Q: What does rVV10 give for Cu3 Sb1 Se4 [I-42m]?
A: The ΔHf is -0.15 eV/atom.
In experiments on Cu3 Sb1 Se4 (I-42m), the formation enthalpy is -178 kJ/mol, or -0.231 eV per atom (at 298 K, by electromotive force measurements).

Task: estimate the rev-vdW-DF2 result for rock-salt hafnium monocarbide [Fm-3m].
Answer: a 4.635 Å
As measured, HfC (Fm-3m) has a = 4.619 Å (NaCl type, 293 K).

Q: What does DFT-LDA give for rock-salt cerium monosulfide?
A: The elastic stiffness constant C33 is 286 GPa, the elastic stiffness constant C44 is 29.1 GPa and the elastic stiffness constant C66 is 29.1 GPa.

Task: estimate the MS2 result for CsB3O5 (cesium triborate) [P2_12_12_1].
Answer: a 6.044 Å, lattice constant b 8.463 Å and cell parameter along the c axis 9.678 Å
Experiment gives CsB3O5 (P212121) a = 6.18, b = 8.48, c = 9.17 Å (diffraction, on the paper's own axes).

Task: estimate the r²SCAN with independent particles and HSE06's gap, at 589 nm result for cubic double perovskite barium magnesium tungstate (at the r²SCAN equilibrium geometry).
Answer: refractive index (RI) 2.14 and birefringence 0.000

Q: What does DFT (PBE) give for Ba2 O6 Ta1 Yb1 [Fm-3m]?
A: The ΔHf is -3.01 eV/atom.

Task: estimate the r²SCAN0 result for hambergite (Be2(BO3)(OH)).
Answer: ΔHf -2.58 eV/atom

Q: What does HSEsol give for goslarite (ZnSO4·7H2O)?
A: The cell volume per atom is 8.7 Å3/atom.